First-principles data

## tetragonal PdTa (P4/nmm)
r²SCAN results
bulk elastic modulus: 221 GPa

## cubic SrVO3 (Pm-3m)
r2SCAN+U results
calculated band gap E_g: 0.00 eV

## monoclinic Cu2Al6O17B4 (Cm)
HSE06 results
cell volume per atom: 10.9 Å³/atom

## MgNi2-type Zn2Nb, (11-21) surface
r²SCAN results
E_surf: 2.14 J/m²

## orthorhombic GaMnFe2 (Immm), (100) surface
r²SCAN results
E_surf: 1.77 J/m²

## antifluorite dirubidium telluride (Fm-3m)
r2SCAN+rVV10 results
calculated band gap E_g: 2.22 eV
measured: Rb2Te (phase not stated): band gap = 3.3 eV

## BaSnS2 (P21/c)
HSE06 results
magnetic moment per atom: 0.00 Bohr magnetons per atom

## cubic BiPd6Fe (Fm-3m)
r²SCAN results
cell volume per atom: 15.8 Å³/atom

## orthorhombic FeTaSi (Pnma)
r²SCAN results
bulk elastic modulus: 196 GPa

## C16 Zr2Ni (I4/mcm)
r²SCAN results
logarithmic average phonon frequency ω_log in r2SCAN: 12.1 meV
clean-limit London penetration depth (r2SCAN): 85 nm
r2SCAN superconducting coherence length in the clean limit: 43 nm
r2SCAN superconducting gap anisotropy on the Fermi surface: 42 %
electron–phonon coupling constant times mean square phonon energy in r2SCAN: 177 meV²

## AgCrO4 (P-1)
r2SCAN+U results
magnetic moment per atom: 0.00 Bohr magnetons per atom

## orthorhombic Ti4SiC2 (Cmcm)
r²SCAN results
bulk elastic modulus: 189 GPa

## rhombohedral germanium(II) selenide
r2SCAN+rVV10 results
shear modulus μ: 27 GPa
modulus of elasticity: 67 GPa

## orthorhombic SnBa (Cmcm)
r²SCAN results
cell volume per atom: 40.0 Å³/atom
measured: volume = 38.53 Å³/atom (diffraction)

## Mg4Te3Se (P-4m2)
diffusion Monte Carlo on cohesion (with LDA's fixed nodes) results
E_coh (DMC): 3.20 eV per atom

## trigonal V2MnAg2BaO8 (P-3), start: r²SCAN
G₀W₀@r2SCAN results
G₀W₀(r²SCAN) bandgap: 3.01 eV
smallest same-spin direct gap from G0W0 on top of r²SCAN: 3.02 eV
spin splitting of the conduction band edge (r2SCAN+G0W0): 0.05 eV
valence band edge spin splitting (G0W0 on r2SCAN): 1.46 eV

## trigonal Be2CaP2 (P-3m1)
r²SCAN results
magnetic moment per atom: 0.00 Bohr magnetons per atom

## half-Heusler RhZrSb
HSE06 results
calculated minimum direct energy gap: 2.51 eV
calculated electronic band gap E_g with SOC included: 1.50 eV

## rhombohedral Hf3Nd5N8 (R-3m)
r²SCAN results
remark: 4f moments left out
magnetic moment per atom: 0.00 Bohr magnetons per atom

## V4GaC3 (P63/mmc)
r²SCAN results
cell volume per atom: 10.3 Å³/atom

## orthorhombic PtCd2O4 (Pbam)
an optimally tuned hybrid (PBE-based, with a spin-orbit correction) results
calculated lowest direct band gap minus fundamental band gap from the optimally tuned hybrid: 0.10 eV

## rock-salt yttrium(III) phosphide
r²SCAN results
cell volume per atom: 22.9 Å³/atom
measured: volume = 22.57 Å³/atom (diffraction)

## orthorhombic potassium pentafluorobismuthate(III) (Pnma)
r2SCAN+rVV10 results
calculated density: 4.72 g/cm³
energy relative to competing phases: -3 meV/atom
cohesive energy (E_coh): 3.98 eV per atom

## hexagonal calcium hydroxide chloride (P6_3mc)
r²SCAN results
bulk elastic modulus: 46 GPa